DFT (LDA) run on CdI₂, two-dimensional structure finished: hole mass (harmonic mean over directions) = 0.601 m_e
hybrid DFT (HSE06) run on TiPdGe [P-62m], +1.6% uniaxial strain along [0001] finished: volume = 15.5 Å³ per atom [observed: unstrained TiPdGe (P-62m): volume = 15.52 Å³/atom (293 K, diffraction)]
SevenNet-l3i5 (machine-learned potential) run on Pt₂Co₃Fe₃ [#69], (010) in-plane biaxial strain of -2.25% finished: volume = 12.2 Å³ per atom
MACE-MPA-0 (machine-learned potential) run on Ir₂Cr [#8] (remark: without LO-TO splitting) finished: highest zone-center phonon frequency = 245 cm⁻¹
DFT (PBEsol) run on MnNi₂Sb [#221] finished: formation energy = 0.02 eV per atom
PBEsol+SOC run on RbCuMnTe2 [I-4m2], -2.4% uniaxial strain along [001] finished: net magnetic moment = 1.00 μB per atom
GAM run on BeTe [F-43m], -2.4% uniaxial strain along [110] finished: hole mass (harmonic mean over directions) = 0.284 m_e, energy relative to the unstrained cell = 4.423 meV/atom, uniaxial stress, positive in tension = -2.485 GPa
MACE-MPA-0 (machine-learned potential) run on TiHfMg₄O₈ [#2] finished: lowest optical phonon at the zone centre (negative if imaginary) = -111.7 cm⁻¹
DFT (PBEsol) run on PtFeHf₂Sb₂ [#122] finished: formation energy = -0.77 eV per atom
TM run on BiSb₃S₃Te₃ [#44], under an applied pressure of 4 GPa finished: density of states within about 0.2 eV of the Fermi level = 0.491 states/eV per atom
PET-OMAD-S+D3(BJ) (machine-learned potential) run on Pt₂ZrS₆ [#12], uniaxially strained by -1% along [010] (remark: doubtful: it relaxed to a cell whose proportions differ from the given one's by over 8%) finished: volume = 17.7 Å³ per atom
PET-OMat-S (machine-learned potential) run on Sn₆Ag₂AuPd [#3] (remark: doubtful: it relaxed to a cell whose proportions differ from the given one's by over 8%) finished: formation energy = -0.09 eV per atom
rev-vdW-DF2+U run on Zn2Al2SiGeO8F2 [C2] finished: hole mass (harmonic mean over directions) = 2.794 m_e
DFT (PBEsol) run on InAg₂Gd₂ [#127] finished: density of states within about 0.2 eV of the Fermi level = 0.857 states/eV per atom, spin polarisation near the Fermi level = -13.85 %, shear modulus (Hill average) = 28.61 GPa, Young's modulus (Hill average) = 75.64 GPa, elastic constant C11 = 104.8 GPa, elastic constant C12 = 50.33 GPa
TM run on Sc₃TeS₂ [#164], (0001) in-plane biaxial strain of -2.25% finished: calculated band gap = 0.00 eV
vdW-DF-C09 run on TiCoPtAl [Pmma] finished: density of states within about 0.2 eV of the Fermi level = 0.665 states/eV per atom
DFT (r2SCAN) run on GaZnNO [#29], uniaxially strained by -3% along [100] finished: longest distance from Ga to its first shell of neighbours = 1.929 Å, mean transverse strain = 0.902 %
DFT (PBEsol) run on PtCo₈ [#139] finished: density of states within about 0.2 eV of the Fermi level = 1.056 states/eV per atom, spin polarisation near the Fermi level = -66.94 %, shear modulus (Hill average) = 118.1 GPa, Young's modulus (Hill average) = 305.1 GPa, elastic constant C11 = 431.8 GPa, elastic constant C12 = 106.5 GPa
r2SCAN+rVV10 run on WOBr2I2 [P-1], P-1 order with 57% unlike pairs finished: formation energy = -1.05 eV per atom
DFT (r2SCAN) run on Fe₄V₃NbTa₄ [#10] finished: elastic Debye temperature = 363.4 K
DFT (r2SCAN) run on Pt₂NiCo₂₁ [#71], under an applied pressure of 3 GPa finished: volume = 11.1 Å³ per atom
rMS-RPBEl run on Ni₂LaC₄ [#141] (remark: doubtful: it includes the strain energy of another functional's geometry) finished: formation energy = 0.64 eV per atom
DFT (LDA) run on GaNiPdAg [#47] finished: density of states within about 0.2 eV of the Fermi level = 0.279 states/eV per atom
MEAM (force field) run on Ni₄Co₃ [#139] finished: lowest optical phonon at the zone centre (negative if imaginary) = 93.07 cm⁻¹
hybrid DFT (HSE06) run on AgHBr₂ [#140] finished: volume = 21.3 Å³ per atom
PET-MAD-S 1.6 (machine-learned potential) run on LiIn3As2S2 [P-4m2] finished: bulk modulus = 47 GPa
SevenNet-l3i5 (machine-learned potential) run on HgPb3Se2Te2 [Cmmm], +1.2% biaxial strain in the (010) plane finished: volume = 32.0 Å³ per atom
DFT (PBEsol) run on InZn₃Y₄ [#166], (112̄0) in-plane biaxial strain of -1% finished: volume = 22.5 Å³ per atom
r2SCAN+D3(BJ) run on GeH3Cl [Cmc21], on the lattice of SiH3Cl finished: mean electron effective mass = 0.55 electron masses
hybrid DFT (HSE06) run on Cs4Sn2Cl4IBr3 [Amm2] finished: mean electron effective mass = 0.28 electron masses
vdW-DF-cx run on Zr₂MoHfSi₄ [#47], lattice parameters set to HfMoW₂Si₄ values finished: density of states within about 0.2 eV of the Fermi level = 0.477 states/eV per atom
PET-OMat-S+D3(BJ) (machine-learned potential) run on GaAl2PAs2 [Imm2], -3% biaxial strain in the (100) plane finished: energy relative to the unstrained cell = 19.05 meV/atom, mean in-plane stress, positive in tension = -4.734 GPa